Ga3AlN4 (Pm) by RPBE => calculated band gap 2.56 eV; vs expt.: Al0.25Ga0.75N (alloy): optical gap = 4.2 eV (film, nanostructure, 10 K, approximate absorption edge, waveguide layer in GaN quantum dot heterostructure, photoluminescence excitation)
CdI2-type Br$_2$Mg, two-dimensional structure, thickness 1 layer by DFT (PBE) => CBM depth below vacuum 2.47 eV
N$_4$NaScZn$_4$ (P2/m, #10), (100) surface, slab thickness = 5.8 Å by DFT (PBEsol) => E$_{vac}$ − E$_{VBM}$ 3.77 eV
Lu$_8$Te (P$\bar{6}$2m, #189), lutetium-site tungsten (13-fold site), 1-in-24 replacement by DFT (PBE) => DOS near E$_F$ (about ±0.4 eV) 1.008 states/eV per atom
In$_2$NP (P3m1, #156), (11$\bar{2}$0) surface, slab thickness = 9.7 Å by PW91 => calculated lowest direct bandgap 0.441 eV
MoN$_2$Ti (P$\bar{6}$m2, #187), neutral vacancy on the titanium sublattice, 36-atom simulation cell by DFT (r2SCAN) => DOS near E$_F$ (about ±0.4 eV) 0.252 states/eV per atom
wulfenite (MoO$_4$Pb) (I4$_1$/a, #88), (001) surface, slab thickness = 6.0 Å by DFT (r2SCAN) => CBM depth below vacuum 3.93 eV
Ga$_6$S$_3$Se$_2$Te, two-dimensional structure by HSE06@PBE => calculated band gap 2.69 eV
ZrRu2 (P63/mmc), (10-10) surface, 13.3 Å film by SevenNet-0 (machine-learned potential) => surface energy per unit area 2.02 J/m2
BiSbTe$_3$ (R3m, #160) by DFT-LDA (remark: doubtful: the gap is so narrow that the bands may be crossed or inverted) => calculated band gap 0.02 eV
Al$_3$CoRhRu (Amm2, #38), (010) surface, slab thickness = 8.3 Å by DFT-LDA => DOS near E$_F$ (about ±0.2 eV) 0.735 states/eV per atom
HfTa (R$\bar{3}$m, #166), (11$\bar{2}$0) surface, slab thickness = 10.6 Å by PET-MAD-S 1.6 (machine-learned potential) => surface energy per unit area 2.14 J/m2
In$_2$Mg, (010)-cut slab, approximately 9 Å in thickness, {001}-oriented in the parent tetragonal frame, aluminum in place of the outermost indium by DFT (PBEsol) (remark: doubtful) => electron work function 3.95 eV
GeNiPdSi (P2$_1$/m, #11) by DFT (PBEsol) => minimum distance between any two atoms 2.334 angstrom
IrSbTe (Pca21), (100) surface, 9.6 Å film by DFT (PBEsol) => CBM depth below vacuum 4.71 eV
Al$_4$MgO$_8$Zn (I$\bar{4}$m2, #119), aluminum-site lead, 1-in-8 replacement by DFT (PBEsol) => a 5.862 angstrom, unit cell dimension c 8.251 angstrom, mean dopant–neighbour distance over the 6 closest atoms 2.254 angstrom, volume change per atom 6.585 %
CoNiSi$_2$ (Pmn2$_1$, #31), (010) surface, slab thickness = 10.3 Å by DFT (r2SCAN) => electron work function 5.02 eV
wurtzite InP, (10$\bar{1}$0) surface, slab thickness = 3.6 Å by PET-OMat-S (machine-learned potential) => surface energy per unit area 0.42 J/m2; vs expt.: InP (F-43m): surface energy = 0.86 J/m² (single crystal, (110) face, indentation bend fracture)
BiLi$_2$NbO$_6$ (R$\bar{3}$, #148) by SevenNet-l3i5 (machine-learned potential) => shear modulus (VRH average) 64.57 GPa, isotropic Young's modulus in the Voigt–Reuss–Hill (VRH) scheme 164.4 GPa, elastic stiffness constant C$_{11}$ 210.4 GPa, elastic stiffness constant C$_{12}$ 67.61 GPa, elastic stiffness constant C$_{13}$ 87.42 GPa, elastic stiffness constant C$_{33}$ 181.3 GPa
rock-salt LaTe (Fm-3m), (110) surface, 13.6 Å film by DFT (r2SCAN) => average nearest-neighbour interatomic distance 3.185 angstrom, distance between the top and bottom atomic planes of the slab 11.73 angstrom, minimum distance between any two atoms 3.088 angstrom
θ-CuGa$_2$ (P4/mmm, #123), gallium-site silicon, 1-in-16 replacement by DFT (PBEsol) => DOS near E$_F$ (about ±0.4 eV) 0.267 states/eV per atom
Ti4CrFe2Ni (R3m), neutral Cr-on-Ni antisite, 32-atom cell, from the pure elements by DFT (PBE) => energy of formation 0.85 eV
Ga$_2$N$_5$Sc$_3$ (C2/m, #12) by PET-OMAD-S+D3(BJ) (machine-learned potential) => shear modulus (VRH average) 139.6 GPa, isotropic Young's modulus in the Voigt–Reuss–Hill (VRH) scheme 345.5 GPa, VRH Poisson's ratio 0.237, longitudinal wave speed c$_L$ in a polycrystal 8.532 km s⁻¹, transverse sound velocity v$_t$ of the polycrystalline aggregate 5.006 km s⁻¹, θ$_D$ from elastic constants 760.2 K
monoclinic O$_3$W (P2$_1$/c, #14), neutral vacancy on the oxygen sublattice (site 1 of 6), 32-atom simulation cell by DFT (PBEsol) (remark: doubtful: the moment doesn't fit the electron count, so bands are partly filled on this k-mesh) => net spin magnetization integrated over the cell 0.526 Bohr magnetons, maximum site-projected spin moment 0.124 Bohr magnetons
CSi (Cm, #8), silicon-site boron (site 3 of 4), 1-in-16 replacement by WC => calculated maximum gap around the Fermi energy 1.639 eV, calculated energy separation between the highest filled and lowest empty states 0.000 eV; vs expt.: undoped CSi (α, P63mc): band gap = 3.0 eV (300 K)
Ti2InC (P63/mmc), Mg substituting for In, 1 in 8 by PET-OMat-S (machine-learned potential) => substitution energy 0.67 eV
wolframite-type O$_4$ScTa, neutral vacancy on the scandium sublattice, 24-atom simulation cell by DFT (r2SCAN) => net spin magnetization integrated over the cell 3 Bohr magnetons, maximum site-projected spin moment 0.797 Bohr magnetons
AlAs$_5$Ga$_4$ (I$\bar{4}$, #82) by DFT (PBE) => direction-averaged hole mass m$_h$ (harmonic mean) 0.101 m₀
C$_{10}$Ge$_7$SiSn$_2$ (C2, #5) by DFT (r2SCAN) => crystallographic density D$_x$ 5.923 g/cm³, average nearest-neighbour interatomic distance 1.983 angstrom, a 4.637 angstrom, b lattice parameter 23.32 angstrom, unit cell dimension c 4.636 angstrom, conventional-cell β 90.00 degrees
rock-salt HfC (Fm-3m), (001) surface, 16.3 Å film by DFT (PBE) => electron work function 4.13 eV; vs expt.: HfC (Fm-3m): work function = 4.63 eV
monoclinic HNaO (P2$_1$/m, #11), (010) surface, slab thickness = 8.4 Å by PBE+D3(BJ) => E$_{vac}$ − E$_{VBM}$ 4.24 eV
AlGa$_5$N$_6$ (Cm, #8), neutral vacancy on the gallium sublattice (site 4 of 5), 36-atom simulation cell by DFT (PBE) => net spin magnetization integrated over the cell 2.998 Bohr magnetons, maximum site-projected spin moment 0.426 Bohr magnetons